First-principles data

Task: estimate the LDA result for N substituting for O (site 2 of 4) in HfZrO4 (Pc) (12.5% N).
Answer: net spin magnetisation per cell 1 μB and max. atomic spin moment m$_{s}$ 0.578 μB

Q: What does HSE06 give for the (001) surface of theta-Al2O3 (C2/m) (10.9 Å film)?
A: The calculated E$_{g}$^dir is 4.415 eV.
In experiments on bulk Al2O3 (corundum (alpha), R-3c), the optical gap is 8.8 eV (300 K, optical spectroscopy).

Task: estimate the r2SCAN+rVV10 result for SnCuO$_{2}$ (Cm, #8).
Answer: DOS at E$_{F}$ 0.261 states/eV per atom

Q: What does MACE-MPA-0 (machine-learned potential) give for the (110) surface of ZrTiCu2 (P4/mmm) (8.9 Å film)?
A: The surface energy per unit area is 1.49 J/m².

Task: estimate the PBEsol result for a sheet of GaSe (under -0.8% of biaxial strain in its plane).
Answer: electron affinity χ 3.63 eV

Task: estimate the rVV10 result for a B$_{C}$ center (site 1 of 2) in graphite (carbon) (P6$_{3}$/mmc, #194) (biaxial ε$_{∥}$ = +3% on (0001), doping level 1/48) (remark: doubtful).
Answer: net spin magnetisation per cell 0.241 μB and max. atomic spin moment m$_{s}$ 0.009 μB

Task: estimate the r2SCAN+rVV10 result for SrPd$_{2}$BiP(110) surface (I4mm, #107) (8.9 Å thick) (remark: doubtful: it includes the strain energy of another functional's geometry).
Answer: surface energy per unit area 0.80 J/m²

Q: What does PBE give for a V$_{Br}$[0] center in ordered AgCl$_{0.5}$Br$_{0.5}$ (R-3m, #166) (biaxial ε$_{∥}$ = -1.5% in (0001) ({111} in cubic indices), 28 atoms/cell)?
A: The average outward relaxation of the first-neighbor shell around the defect is 0.489 Å and the maximum host-atom displacement is 0.629 Å.

Task: estimate the r2SCAN result for a Vac$_{Si}$[0] center (next to 4 Si, 6 Ti and 2 V) in Ti$_{5}$V$_{3}$Si$_{8}$ (Cmmm, #65) (32 atoms per supercell, pure elements as reference).
Answer: ΔE$_{f}$ 1.91 eV

Task: estimate the rigid-ion Morse (force field) result for the (100) surface of rutile GeO2 (P42/mnm) (6.6 Å film).
Answer: surface energy per unit area 2.10 J/m²

Q: What does optB88-vdW give for Sc$_{5}$InN$_{6}$ (C2/m, #12) (remark: doubtful: it includes the strain energy of another functional's geometry)?
A: The formation enthalpy is -1.79 eV/atom.

Task: estimate the r2SCAN result for a film with its surfaces parallel to the (11-20) planes of AlBN$_{2}$ (~8 Å thick ({110} of the parent cubic lattice)).
Answer: ionization potential 5.19 eV

Q: What does PBEsol give for the (010) surface of Li4Cl3Br (C2/m) (9.1 Å film)?
A: The surface energy per unit area is 0.35 J/m².

Task: estimate the PBEsol result for Ti$_{3}$Ag(0001) surface (P6$_{3}$/mmc, #194) (9.6 Å thick).
Answer: surface energy per unit area 1.90 J/m²

Q: What does SevenNet-0 (machine-learned potential) give for the (101) surface of Pb4SiGe (P4/mmm) (8.3 Å film)?
A: The surface energy per unit area is 0.26 J/m².

Task: estimate the optB88-vdW result for a nanosheet of orthorhombic antimony triselenide (2L).
Answer: electron affinity χ 4.44 eV
Experimentally, Sb2Se3 (Pnma) has an electron affinity of 4.15 eV.

Task: estimate the PBEsol result for the (100) surface of Si3Ge2Sn (Imm2) (8.0 Å film, hydrogen-capped).
Answer: electron affinity χ 3.59 eV

Task: estimate the PBEsol result for rock-salt sodium fluoride (Fm-3m, #225).
Answer: mean electronic dielectric constant ε$_{∞}$ 1.895, orientationally averaged refractive index in the long-wavelength limit 1.377 and refractive index difference n$_{e}$ − n$_{o}$ 0.000
When it is measured, the electronic permittivity is 1.74 and the refractive index is 1.32 (average index).

Task: estimate the PBEsol result for InGaO3 (R3c).
Answer: volume 11.0 Å³ per atom
In experiments on InGaO3 (P63/mmc), the volume is 11.42 Å³/atom (diffraction).

Task: estimate the LAK result for tetragonal SZO.
Answer: calculated VBM–CBM gap 4.29 eV

Task: estimate the PBEsol result for a neutral Ge vacancy in GeTiO4 (F-43m) (24-atom cell).
Answer: average outward relaxation of the first-neighbor shell around the defect -0.061 Å and maximum host-atom displacement 0.061 Å

Q: What does PBE give for the (010) surface of WMoGeSi3 (Amm2) (6.9 Å film)?
A: The mean NN distance is 2.553 Å, the separation of the film's two opposite outermost atomic planes is 5.125 Å and the min. internuclear distance is 2.484 Å.

Task: estimate the r2SCAN result for a nanosheet of BiSbSe$_{3}$ (R3m, #160) (1-layer-thick film) (remark: doubtful).
Answer: ionization potential 5.81 eV

Task: estimate the PBEsol result for a Si$_{P}$[0] center in pyrite-type silicon diphosphide (cell size N$_{atoms}$ = 24).
Answer: electronic density of states near the Fermi level (within about 0.4 eV) 0.195 states/eV per atom

Task: estimate the PBEsol result for a (001) film of BaLa2HfO6 (about 9 Å thick (on the ordered crystal's own axes)).
Answer: electron affinity χ 1.01 eV

Task: estimate the r2SCAN+D4 result for KAuS (Cmcm).
Answer: formation enthalpy -0.88 eV/atom

Q: What does LDA give for CdZn$_{3}$S$_{2}$Se$_{2}$ (P3m1, #156)?
A: The formation enthalpy is -0.70 eV/atom.

Task: estimate the PBEsol result for a Bi$_{Sn}$ center (site 2 of 2) in ordered Sn$_{0.75}$Ge$_{0.25}$O$_{2}$ (P2/m, #10) (1/6 substitution).
Answer: a 4.704 Å, lattice constant b 3.187 Å, c 9.507 Å, mean distance between the dopant and its 6 nearest neighbours 2.178 Å and relative change in mean atomic volume 3.277 %

Q: What does PBEsol give for a neutral K vacancy in antifluorite K2O (Fm-3m) (48-atom cell)?
A: The net spin magnetisation per cell is 1 μB and the max. atomic spin moment m$_{s}$ is 0.088 μB.

Task: estimate the PBEsol+D3 result for zinc-blende magnesium selenide(110) surface (F-43m, #216) (8.4 Å thick) (remark: doubtful: it includes the strain energy of another functional's geometry).
Answer: surface energy per unit area 0.70 J/m²

Task: estimate the PBE result for zinc-blende aluminium phosphide(110) surface (7.7 Å thick).
Answer: ionization potential 5.67 eV

Q: What does MACE-MPA-0 (machine-learned potential) give for Ga5N2SbAs2 (P1)?
A: The bulk modulus B$_{0}$ is 60 GPa.